First-principles data

Mo3S4Se2, As substituting for S (site 4 of 4) in a sheet, 1 in 12
functional: r2SCAN+D3(BJ)-ATM
remark: doubtful
work function: 6.04 eV

tetragonal SnPbCs2I6 [P4/mmm, tetragonal]
functional: PET-OMat-S (machine-learned potential)
formation energy: -1.10 eV/atom

tetragonal ordered LiIn0.5Al0.5S2 [I-4, tetragonal], neutral In-on-Al antisite, 32-atom simulation cell, with respect to the elemental phases
functional: DFT-PBEsol
formation energy: 1.44 eV

orthorhombic tin monoselenide [Pnma, orthorhombic], two-dimensional crystal, 2-layer stack
functional: HSE06@PBE
ionization energy: 4.62 eV
experiment: SnSe (orthorhombic (GeS-type, Pnma)): ionisation energy = 4.92 eV ((100) face, XPS secondary cut-off)